[PBE] Pt4SSe7, nanosheet (remark: doubtful): conduction band minimum below the vacuum level = 4.30 eV
[PET-OMat-S (machine-learned potential)] CoCu (Pmmn, orthorhombic): formation energy from the elements = 0.11 eV/atom
[LDA] Cd2ZnTe3 (P3m1), (11-20) surface, 6.9 Å film: conduction band minimum below the vacuum level = 4.05 eV
[HSE06@PBE] WS2, neutral antisite tungsten on the sulfur sublattice in a sheet, simulation box of 36 atoms: calculated E_LUMO − E_HOMO = 1.165 eV, total magnetization of the cell = 2 μ_B, maximum site-projected spin moment = 1.232 μ_B
[r2SCAN+D3(BJ)] Al4SnO8 (C2/m, monoclinic), neutral aluminum vacancy defect (4-fold site), simulation box of 39 atoms: total magnetization of the cell = 3 μ_B, maximum site-projected spin moment = 0.579 μ_B
[SevenNet-l3i5 (machine-learned potential)] TaNb (Pm-3m) (remark: without LO-TO splitting): highest phonon wavenumber at q = 0 (without LO–TO splitting) = 166 cm^-1
[PBE] As2Sb2Br3Cl3I6, sheet: mixing enthalpy ΔH_mix with respect to AsSbCl3I3 and AsSbBr3I3 in the same 2D structure = 1.136 meV/atom
[vdW-DF-C09] CoTe2 (P-3m1): calculated electronic band gap = 0.00 eV [measured: CoTe2 (Pnnm): band gap = 0 eV (a metal, no gap)]
[r2SCAN+D3(BJ)] Cd4TeSSe2 (Pm, monoclinic) (remark: doubtful: it includes the strain energy of another functional's geometry): formation energy referenced to the R3m phases of Cd2SSe and Cd2TeSe = 9.885 meV/atom
[LDA] ZnBi (001) (Pbca, orthorhombic), thickness t = 12.3 Å: vacuum work function = 4.35 eV
[PBE] HfVSi4 (010) (Amm2, orthorhombic), thickness t = 5.3 Å: vacuum work function = 4.57 eV
[SevenNet-l3i5 (machine-learned potential)] Pa3Sb4 (I-43d, cubic): modulus of rigidity (Hill average) = 28.33 GPa, Young's modulus (Voigt–Reuss–Hill average) = 75.69 GPa, elastic stiffness c11 = 127.5 GPa, elastic stiffness c12 = 51.60 GPa, elastic stiffness c44 = 23.27 GPa, Poisson's ratio νH in the Hill approximation = 0.336